First-principles data

Crystal & Symmetry & Case & Method & Remark & Result & experiment \\
\hline
ScYAlN3 & P3m1 & - & r²SCAN+rVV10 & doubtful: it includes the strain energy of another functional's geometry & formation energy -1.80 eV per atom & - \\
Cu₃AlRh₂O₆ & C2/m & - & HSEsol & - & computed band gap 2.57 eV & - \\
Na2Te & Fm-3m & at 6 GPa & PBEsol & - & shear modulus (Hill average) 11.32 GPa; Young's modulus (Hill average) 31.27 GPa; elastic constant C11 56.49 GPa; elastic constant C12 37.49 GPa; elastic constant C44 12.73 GPa & - \\
Mo₃Al & Pm3̄m & - & PBEsol & - & lowest optical phonon at the zone centre (negative if imaginary) 152.6 cm⁻¹ & - \\
Hf₃TiB₈ & P6/mmm & - & LDA & - & volume 9.2 Å³ per atom & - \\
wurtzite AlN & - & - & PBE & - & computed band gap 4.06 eV & band gap 6.2 eV (wurtzite, 298 K) \\
ZB InP & - & - & GW (G0W0@PBE) & - & computed band gap 1.17 eV & band gap 1.29 eV (zincblende, 300 K) \\
rock-salt TaC & Fm-3m & - & PBE & - & volume 11.2 Å³ per atom & volume 11.04 Å³/atom (diffraction) \\
defect chalcopyrite ZnIn₂Se₄ & - & - & LDA & - & hole mass (harmonic mean over directions) 0.196 m_e & - \\
LiBeSb & P4/nmm & - & rSCAN & doubtful & mean electron effective mass 0.60 electron masses & - \\
tetragonal ZrH₂ & - & - & r2SCAN & - & volume 9.2 Å³ per atom & volume 9.25 Å³/atom (diffraction) \\
SiC & Imm2 & - & PET-MAD-S 1.6 (machine-learned potential) & - & formation energy 0.21 eV per atom & SiC (β, cubic, F-43m): formation enthalpy -65.3 kJ/mol (298 K) \\
Li₃Sb & Fm3̄m & +1.6% uniaxial strain along [110] & HSE06@PBE & - & computed smallest direct gap 3.078 eV & Li3Sb (Fm-3m): smallest direct gap 3.1 eV (film, optical) \\
AuAlGa & F4̄3m & 1 + 1 superlattice & PBEsol & doubtful & electron-phonon coupling constant λ 0.417 & - \\
Hf₃TiC₄ & Pm3̄m & - & PBEsol & - & density 11.19 g/cm³; mean distance to the nearest neighbour 2.271 Å; lattice constant a 4.541 Å; mean distance from Ti to its 6 nearest neighbours 2.271 Å; mean distance from Hf to its 6 nearest neighbours 2.271 Å & - \\
Rb₆TeSe₂ & Immm & - & LDA & - & mean electron effective mass 0.29 electron masses & - \\